Simulation summary

SCAN predicts that h-terbium indate has an enthalpy of formation of -2.86 eV/atom.
In experiments on YAl2 (Fd-3m), the formation enthalpy is -160.4 kJ/mol (Calvet calorimetry). r²SCAN predicts that C15 yttrium dialuminide has an enthalpy of formation of -0.58 eV/atom.
When NiF2 (P42/mnm) is measured, the cohesive energy is 4.26 eV per atom (heats of formation). RPA predicts that rutile nickel difluoride (structure optimized with r2SCAN+U) has a cohesive energy (Ec) of 4.03 eV/atom.
Experiment gives ScRh (Pm-3m) a = 3.206 Å (CsCl type). revPBE predicts that CsCl-type ScRh has a cell parameter a of 3.249 Å.